{"compound": "Sn2Ag2Ba", "space_group": "I4/mmm", "system": "-0.75% (100) biaxial strain", "method": "PBEsol", "remark": "without LO-TO splitting", "highest zone-center phonon [cm-1]": 162}
{"compound": "β-beryllia", "system": "+4.5% uniaxial deformation along [100]", "lab value": "unstrained BeO (P42/mnm): volume = 6.97 Å³/atom (diffraction)", "method": "Tersoff (force field)", "volume [Å³/atom]": 8.2}
{"compound": "PdTeI2", "space_group": "P21/m", "method": "LDA", "density of states within about 0.4 eV of the Fermi level [states/eV per atom]": 0.224}
{"compound": "PbSi2Ge3", "space_group": "P3m1", "method": "r²SCAN", "density [g/cm³]": 5.468, "mean distance to the nearest neighbour [Å]": 2.454, "lattice constant a [Å]": 4.058, "lattice constant c [Å]": 20.50, "mean distance from the Pb site to its 4 nearest neighbours [Å]": 2.655}
{"compound": "SrCuZn2Sn", "space_group": "Imm2", "system": "on the lattice of SrAuZn2Sn", "method": "HSE06", "density of states within about 0.2 eV of the Fermi level [states/eV per atom]": 0.415}
{"compound": "lead difluoride", "space_group": "Fm-3m", "lab value": "volume = 17.38 Å³/atom (diffraction)", "method": "PET-MAD-S 1.6 (machine-learned potential)", "volume [Å³/atom]": 17.4}
{"compound": "In2Se2S", "space_group": "Cm", "method": "MACE-MPA-0+D3(BJ) (machine-learned potential)", "volume [Å³/atom]": 25.9}
{"compound": "ScLuLa6O2", "space_group": "Fm-3m", "system": "+1% (001) biaxial strain", "method": "PBEsol", "lowest optical phonon at the zone centre (negative if imaginary) [cm⁻¹]": 48.27}
{"compound": "CaSr2BaSe4", "space_group": "P2/m", "method": "PBEsol", "remark": "without LO-TO splitting", "highest zone-center phonon [cm-1]": 187}
{"compound": "SrMgHgN2", "space_group": "I4mm", "method": "r²SCAN", "remark": "doubtful", "mean distance from the Hg site to its 2 nearest neighbours [Å]": 2.056}
{"compound": "HgMgLi2As2", "space_group": "P-4m2", "method": "HSE06", "calculated band gap [eV]": 0.79}
{"compound": "Ti5TaC4Si2", "space_group": "P3m1", "method": "r²SCAN", "resistivity from phonons at 300 K (in the basal plane) [μΩ cm]": 25.82, "resistivity from phonons at 300 K (along c) [μΩ cm]": 44.46, "electron-phonon coupling constant λ": 0.471, "electrons' mean free path at 300 K [nm]": 6.430}
{"compound": "digallium pentatelluride", "space_group": "I4/m", "method": "SCAN+rVV10", "formation energy [eV/atom]": -0.23}
{"compound": "TiAuZn2", "space_group": "F-43m", "system": "on the lattice of TiPdZn2", "method": "LDA", "density of states within about 0.2 eV of the Fermi level [states/eV per atom]": 0.461, "mean Fermi velocity [10⁵ m/s]": 4.210}
{"compound": "zinc-blende ZnSe", "system": "+3% uniaxial deformation along [001]", "lab value": "unstrained ZnSe (zinc blende, F-43m): highest zone-centre phonon = 205 cm⁻¹ (powder, 300 K, Raman scattering)", "method": "LDA", "remark": "without LO-TO splitting", "highest zone-center phonon [cm-1]": 217}
{"compound": "AsTe2", "space_group": "C2/m", "method": "LDA", "remark": "without LO-TO splitting", "highest zone-center phonon [cm-1]": 195}